Q: What does HSE06 give for tetragonal LaLiF4 in P4/mmm, tetragonal?
A: The average volume per atom is 14.3 Å3/atom.

Task: estimate the r2SCAN+rVV10 result for trigonal Ga2B4N5Sb in P3m1, trigonal.
Answer: mass density 4.722 g cm⁻³, avg. NN distance rNN 1.808 Å, lattice constant a 2.697 Å, unit-cell edge length c 20.90 Å and average distance from the Sb site to its 3 nearest neighbors 2.212 Å

Task: estimate the rVV10 result for orthorhombic carbon diselenide in Cmce, orthorhombic (at 3 GPa).
Answer: average volume per atom 23.2 Å3/atom

Q: What does MACE-MPA-0 (machine-learned potential) give for a two-dimensional (2D) nanosheet of arsenic(III) selenide (remark: without LO-TO splitting)?
A: The highest Γ-point phonon frequency is 254 cm⁻¹.

Task: estimate the HSE06 result for Ni5PdIn2 in I4/mmm (remark: doubtful).
Answer: average volume per atom 13.6 Å3/atom

Q: What does r2SCAN give for rhombohedral Be2Cd3S4Te in R3m, rhombohedral?
A: The calculated energy band gap is 1.34 eV.

Q: What does rev-vdW-DF2 give for trigonal In3B3N4P2 in P3m1, trigonal (on the lattice of Ga3B3N4P2)?
A: The density of electronic states g(E) within roughly 0.4 eV on either side of the Fermi level is 0.151 states/eV per atom.

Task: estimate the PBEsol+SOC result for AlB2-type CrB2 in P6/mmm (+3% biaxial strain in the (0001) plane).
Answer: density of electronic states g(E) within roughly 0.2 eV on either side of the Fermi level 0.842 states/eV per atom, max. atomic spin moment ms 0.283 μ_B and largest magnitude of the atomic orbital moment μL 0.014 μ_B
In the lab, unstrained CrB2 (hexagonal C32 (AlB2-type), P6/mmm) shows an ordered moment of 0.5 μB (single crystal, for Cr, neutron scattering).

Q: What does GW (G₀W₀@HSE06) give for triclinic C8H6F3NO in P-1, triclinic (at 4.5 GPa)?
A: The calculated energy band gap is 5.67 eV.

Q: What does HSE06 give for orthorhombic MgBe3S3Se in Pmm2, orthorhombic?
A: The average volume per atom is 16.8 Å3/atom.

Q: What does r2SCAN give for NaSr3Ta2O9 in P-3m1?
A: The density of electronic states g(E) within roughly 0.4 eV on either side of the Fermi level is 0.554 states/eV per atom.

Q: What does PBEsol give for vacancy-ordered double perovskite rubidium hexachloroplatinate(IV) in Fm-3m, cubic (+1% biaxial strain in the (001) plane)?
A: The average volume per atom is 27.2 Å3/atom.
Experiment gives unstrained Rb2PtCl6 (Fm-3m) a volume of 26.82 Å³/atom (diffraction).